Calculated properties

HSE06 run on LaAuSeSO8 (P3m1) finished: theoretical minimum direct band gap = 3.336 eV
AM05 run on zircon-type HfSiO4 finished: direction-averaged hole mass mh (harmonic mean) = 2.243 mₑ
r²SCAN run on Ge4Se3Te (Pm) finished: effective mass of electrons = 0.24 mₑ
PBEsol+SOC run on scandium aluminum bromide ScAlBr6 (Fm-3m) finished: effective mass of electrons = 0.49 mₑ
MACE-MPA-0 (machine-learned potential) run on hafnium zirconium nitride Hf2Zr3N4 (P-3m1), pressure: 6 GPa finished: cell volume per atom = 12.9 Å³ per atom
HSE06 run on intermetallic Co5Ti6 (Immm) finished: cell volume per atom = 13.5 Å³ per atom
r²SCAN run on nickel aluminum silicide Ni9Al2Si (P4/mmm) finished: cell volume per atom = 10.8 Å³ per atom
PBEsol+D3 run on C10Br22 (P-1) finished: D(E) averaged from about 0.4 eV below to about 0.4 eV above EF = 0.160 states/eV per atom
r²SCAN run on intermetallic CsNa2Bi (R-3m) (remark: without LO-TO splitting) finished: highest Γ-point phonon frequency = 172 cm^-1
LDA run on C14H12CoN2O10 (P-1) finished: theoretical electronic band gap = 0.00 eV
LDA (VWN) run on intermetallic PtLi7 (Fm-3m), +3% (001) biaxial strain (remark: doubtful: the k-mesh, or the interpolation on it, may be too coarse) finished: D(E) averaged from about 0.2 eV below to about 0.2 eV above EF = 0.372 states/eV per atom
HSE06 run on sodium aluminum oxide NaAlO2 (P63/mmc) finished: theoretical minimum direct band gap = 3.231 eV, direction-averaged hole mass mh (harmonic mean) = 1.118 mₑ
r²SCANh run on elpasolite Cs2NaTbCl6 finished: magnetic moment = 0.60 Bohr magnetons per atom
HSE06 run on YRh2P2 (P4/nmm) finished: theoretical electronic band gap = 0.00 eV
DD-r²SCANH run on LaTaO4 (Pbca), -1.2% biaxial strain in the (001) plane finished: theoretical minimum direct band gap = 4.932 eV
r²SCAN run on lanthanum scandium oxide LaSc3O6 (Imm2), +1% (010) biaxial strain finished: theoretical electronic band gap = 4.10 eV
GGA-PBEsol run on Mg2SnSiN4 (I-42m) finished: elastic stiffness constant C13 = 116.2 GPa, elastic stiffness constant C33 = 235.5 GPa, elastic stiffness constant C44 = 109.0 GPa, polycrystalline Poisson's ratio ν (Hill average) = 0.286
r²SCAN50 run on TeS2 (P-3m1) finished: theoretical minimum direct band gap = 2.481 eV
r²SCAN run on pyrite-type GeN2, [111] axis strained uniaxially by -1% (remark: doubtful) finished: direction-averaged hole mass mh (harmonic mean) = 0.491 mₑ
M05 run on Mg6Te5Se (C2/m) finished: theoretical electronic band gap = 2.04 eV
r²SCAN run on tungsten cobalt palladium silicide W2CoPd2Si4 (P3m1) finished: ρ = 9.185 g/cm³, average nearest-neighbor distance = 2.390 angstrom, cell length a = 3.470 angstrom, lattice constant c = 13.04 angstrom, mean radius of the first coordination shell around the palladium site = 2.687 angstrom
GGA-PBEsol run on Ru5Ir2Si2Ge2 (P3m1) finished: D(E) averaged from about 0.4 eV below to about 0.4 eV above EF = 0.875 states/eV per atom, degree of spin polarisation around EF = -4.47 %, largest local magnetic moment (spin contribution) = 0.732 μB
r²SCAN run on MnGeTe4 (C2/m) finished: magnetic moment = 0.44 Bohr magnetons per atom
SCAN run on purple plague (AuAl2) finished: D(E) averaged from about 0.2 eV below to about 0.2 eV above EF = 0.291 states/eV per atom, average band velocity magnitude at EF = 11.31 10⁵ m/s
HSE12s run on intermetallic PdAl2 (Fm-3m), -1.5% (110) biaxial strain finished: cell volume per atom = 16.8 Å³ per atom
MS-PBEl run on lanthanum chromium nitride La3Cr2N6 (I4/mmm), ISPIN = 1 finished: theoretical electronic band gap = 0.00 eV
HSE06 run on Al7P3As3Sb (Imm2) finished: theoretical minimum direct band gap = 1.605 eV
LAK run on TiCoSi (P-62m), +2.25% shear strain between [11-20] and [0001] finished: D(E) averaged from about 0.2 eV below to about 0.2 eV above EF = 0.625 states/eV per atom
PET-MAD-S 1.6+D3(BJ) (machine-learned potential) run on CO2 (Pnma) finished: cell volume per atom = 14.2 Å³ per atom [expt.: CO2 (Pa-3): volume = 14.82 Å³/atom (150 K, diffraction)]
HSE12s run on SnPtSe4 (Imma) finished: theoretical minimum direct band gap = 1.067 eV
MACE-MPA-0 (machine-learned potential) run on Al4N2AsSb (P3m1) finished: elastic stiffness constant C11 = 68.27 GPa, elastic stiffness constant C12 = 9.04 GPa, elastic stiffness constant C13 = 0.93 GPa, elastic stiffness constant C33 = 41.28 GPa, elastic stiffness constant C44 = -35.35 GPa
GGA-PBEsol run on intermetallic Mg6Rh2Pt (P-3m1), +1% (0001) biaxial strain finished: reflectance (589 nm) = 54.01 %, real refractive index (589 nm) = 2.438, k at 589 nm = 3.063, real refractive index (193 nm) = 0.940, k at 193 nm = 1.529